DFT results

With HSE, we obtain for MgZn3Hg2S2Se4 [Cm] a theoretical band gap of 1.53 eV.
Calculations on a sheet of In2O (two layers, parallel, In over O) with HSE yield a theoretical band gap of 0.00 eV.
With GGA-PBEsol, we obtain for Mg4Ag6InHg intermetallic [P2_1/m] (periodic 2/2 multilayer) a theoretical band gap of 0.00 eV.
Calculations on ordered KBr0.5Cl0.5 [P4/mmm] (periodic 1/1 multilayer) with QSGW yield a theoretical band gap of 8.46 eV.
With OFR2, we obtain for WIr5 intermetallic [Cmmm] a theoretical band gap of 0.00 eV.
With TM, we obtain for ordered Zr0.5Ti0.5SeS [P2/m] (periodic 2/2 multilayer) (remark: doubtful: the gap is so narrow that the bands may be crossed or inverted) a theoretical band gap of 0.10 eV.
With HSE, we obtain for W2B3 [Cmcm] a theoretical band gap of 0.00 eV.
With HISS, we obtain for Sc6Ru4FeCo intermetallic [P4/mmm] (periodic 2/2 multilayer) a theoretical band gap of 0.00 eV.
With HSE, we obtain for Sr2VO3 [P-3m1] (remark: not the ground state) a theoretical band gap of 2.14 eV.
Calculations on dipalladium silicide [Fm-3m] with rMGGAC yield a theoretical band gap of 0.00 eV. In the lab, Pd2Si (P-62m) shows a band gap of 0 eV (a metal, no gap).
With HSE, we obtain for an ultrathin sheet of cobalt monoselenide (parallel-stacked bilayer, Se on top of Se) a theoretical band gap of 0.00 eV.
With r2SCAN+D3(BJ), we obtain for NbPtSe3Te [P3m1] a theoretical band gap of 0.00 eV.
Calculations on NbAs [I41md] with HSE yield a theoretical band gap of 0.00 eV. Experiment gives it a band gap of 0 eV (a metal, no gap).
With GGA-PBEsol, we obtain for ordered In0.25Al0.5Ga0.25P0.5Sb0.5 [P1] a theoretical band gap of 1.03 eV.
Calculations on GeSiC [I-4m2] with r²SCAN yield a theoretical band gap of 0.00 eV.
Calculations on ordered TiFeIrAl0.5Ga0.5 [P-4m2] (periodic 1/1 multilayer) with DFT-LDA yield a theoretical band gap of 0.00 eV.
Calculations on ordered Mo0.5W0.5 [P4/nmm] (periodic 2/2 multilayer) with PBEsol+DMFT yield a theoretical band gap of 0.00 eV.
With HSE06+D3, we obtain for an ultrathin sheet of Sb2S2Te (parallel-stacked bilayer, S on top of S) a theoretical band gap of 1.42 eV.
With HISS, we obtain for Cu3FeS4 [P-43m] a theoretical band gap of 0.00 eV.
With MS1, we obtain for an ultrathin sheet of MgSnSi2O6 a theoretical band gap of 3.92 eV.
With PBEsol+SOC, we obtain for kotulskite (palladium monotelluride) [P6_3/mmc] a theoretical band gap of 0.00 eV. Experiment gives it a band gap of 0 eV (NiAs type, a metal, no gap).
With r²SCAN, we obtain for iron germanide (Fe3Ge) [Fm-3m] a theoretical band gap of 0.00 eV.
Calculations on YPtPdIn [P63mc] with vdW-DF-C09 yield a theoretical band gap of 0.00 eV.
With SCAN, we obtain for potassium gold arsenide (KAu2As) [I-42d] a theoretical band gap of 0.67 eV.
Calculations on RuWCo2 intermetallic [Pmm2] (periodic 3/3 multilayer) with GGA-PBEsol yield a theoretical band gap of 0.00 eV.
Calculations on diindium selenide [R-3m] with HISS yield a theoretical band gap of 0.00 eV.
With PBEsol+DMFT, we obtain for Sc4RuAg2Ga intermetallic [R-3m] a theoretical band gap of 0.00 eV.
With r²SCAN, we obtain for GdNiGe [P63/mmc] a theoretical band gap of 0.00 eV.
With r²SCAN, we obtain for silver gold gallium sulfide (AgAuGa2S4) [I-4] (periodic 1/1 multilayer) a theoretical band gap of 0.90 eV.
With r²SCAN, we obtain for rubidium silver carbide (RbAgC2) [P4_2/mmc] a theoretical band gap of 2.83 eV.
With SCAN, we obtain for MgCo2Zn3SnSi [P3m1] (1 + 1 superlattice) a theoretical band gap of 0.00 eV.
With r2SCAN-L, we obtain for antiperovskite Lu3AlC [Pm-3m] a theoretical band gap of 0.00 eV.